Calculations on alpha-Sr2CrO4 (I4/mmm) (spins 120° spiral) with GGA-PBEsol yield a unit-cell parameter a of 3.742 Å, a lattice parameter c of 12.54 Å, a crystal density of 5.507 g/cm³ and a mean NN distance of 2.071 Å. When Sr2CrO4 (I4/mmm) is measured, a = 3.819, c = 12.505 Å (powder XRD).
With PET-OMAD-S (machine-learned potential), we obtain for PtAg (Pmmn) a formation energy of 0.01 eV atom⁻¹.
Calculations on Cd5Hg3S8 (P3m1) with Stillinger-Weber (force field) yield a C44 of 30.92 GPa, an isotropic Poisson ratio (VRH) of 0.272, a speed of sound (longitudinal, polycrystalline) of 4.304 km s⁻¹, a shear sound speed (polycrystalline) of 2.408 km s⁻¹ and an elastic-constant Debye temperature TD of 273.2 K.
Calculations on Sb2O2Se (Immm) (at 0.5 GPa) with PET-OMAD-S (machine-learned potential) yield an atomic volume of 20.3 A^3/atom.
Calculations on Sc3CoAg2 (P4/mmm) (+2.25% biaxial strain in the (001) plane, other dimensions held) with PET-OMat-S (machine-learned potential) yield a strain energy per atom of 10.48 meV/atom and an average in-plane stress (σxx + σyy)/2 (tensile > 0) of 3.840 GPa.
With SevenNet-l3i5 (machine-learned potential), we obtain for TiNi6Zn (P-6m2) a minimum optical phonon frequency ω_min at the Γ point (imaginary modes negative) of 122.1 cm^-1.
With HSE, we obtain for Mg2TaN3 (C2/c) (-0.75% uniaxial strain along [010]) an atomic volume of 12.2 A^3/atom.
With r²SCAN, we obtain for Au2SnBi (P-6m2) a mean Fermi velocity ⟨vF⟩ of 8.517 10⁵ m/s and a relative energy vs. the Cm polymorph of 17.57 meV/atom.
Calculations on InTaO4 (Cmcm) (-2.4% biaxial strain in the (001) plane) with r²SCAN yield an electron effective mass of 0.56 m_e.
Calculations on Pd3Si (Pm-3m) with SG4 yield a near-Fermi-level density of states (DOS, window half-width ≈ 0.2 eV) of 0.297 states/eV per atom, a mean Fermi velocity ⟨vF⟩ of 2.370 10⁵ m/s, a shear modulus (VRH average) of 76.23 GPa, a Young's modulus E in the Hill approximation of 204.2 GPa, a C11 of 281.9 GPa and a C12 of 176.4 GPa.
Calculations on W2Ru4IrPt (P1) with HSE yield a near-Fermi-level density of states (DOS, window half-width ≈ 0.4 eV) of 0.318 states/eV per atom.
Calculations on Fe9Al2Ge (P-3m1) with r²SCAN yield a near-Fermi-level density of states (DOS, window half-width ≈ 0.4 eV) of 0.435 states/eV per atom, a near-EF spin polarization of -24.88 % and a maximum site-projected spin moment of 2.604 μ_B.